Computed values

Ca2SiO4 (dicalcium silicate) (I-42d)
functional: r2SCAN
heat of formation: -3.27 eV/atom
expt.: Ca2SiO4 (orthorhombic): formation enthalpy = -3.432 eV/atom

francium bismuth copper fluoride Fr2BiCu3F11 (Cm)
functional: r2SCAN+U
heat of formation: -2.30 eV/atom

MnF2 (manganese(II) fluoride) (Fd-3m)
functional: HSE06
heat of formation: -2.78 eV/atom
expt.: MnF2 (P42/mnm): formation enthalpy = -189 kcal/mol (298 K)

NiSnTe3 (P21/m)
functional: r2SCAN+rVV10
heat of formation: -0.22 eV/atom

zirconium tantalum vanadium selenide ZrTaV2Se6 (P-3c1)
functional: r2SCAN+rVV10
heat of formation: -1.15 eV/atom

Ge1 Te4 Tm2 (C2/m)
functional: r2SCAN+rVV10
heat of formation: -1.13 eV/atom

intermetallic Mg2MnAl3 (Ama2)
functional: r2SCAN
heat of formation: -0.14 eV/atom

Al2 La2 Mn1 O9 Sr1 (P4/nmm)
functional: HSE06
heat of formation: -3.06 eV/atom

intermetallic Fe2Ni (I4/mmm)
functional: r2SCAN
heat of formation: -0.05 eV/atom

Mg2SiO4 (magnesium orthosilicate) (P4122)
functional: r2SCAN
heat of formation: -2.97 eV/atom
expt.: Mg2SiO4 (Pnma): formation enthalpy = -2174 kJ/mol (298 K)

barium bismuth cobalt oxide Ba2BiCoO5 (I4/mmm)
functional: r2SCAN+U
heat of formation: -2.05 eV/atom

cesium bismuth hydride Cs5BiH2 (Cmmm)
functional: r2SCAN+rVV10
heat of formation: -0.41 eV/atom

Ge1 O7 Ta2 (Pnma)
functional: r2SCAN+rVV10
heat of formation: -2.71 eV/atom

platinum germanide Pt3Ge5 (Pmn21)
functional: r2SCAN
heat of formation: -0.36 eV/atom

intermetallic SrAg5Bi3 (Cmcm)
functional: r2SCAN
heat of formation: -0.11 eV/atom

aluminum carbide Al7C (P3)
functional: r2SCAN
heat of formation: -0.01 eV/atom

Al1 B1 O5 V1 (P-1)
functional: r2SCAN+U
heat of formation: -2.81 eV/atom

iridium tantalum oxide IrTaO5 (P-1)
functional: r2SCAN+rVV10
heat of formation: -1.92 eV/atom

BaGa2GeTe5 (P-1)
functional: r2SCAN
heat of formation: -0.71 eV/atom

Cu2Mn4WTe8 (P-42m)
functional: r2SCAN+rVV10
heat of formation: -0.31 eV/atom

BN (F-43m)
functional: r2SCAN
heat of formation: -1.32 eV/atom
expt.: formation enthalpy = -266.9 kJ/mol (powder, 298.15 K, fluorine bomb calorimetry)

Te2S5 (C2)
functional: r2SCAN+rVV10
heat of formation: 0.03 eV/atom

Ti6Mn23 (Fm-3m)
functional: r2SCAN
heat of formation: -0.01 eV/atom

intermetallic Cu2NiIn (R3m)
functional: r2SCAN
heat of formation: -0.01 eV/atom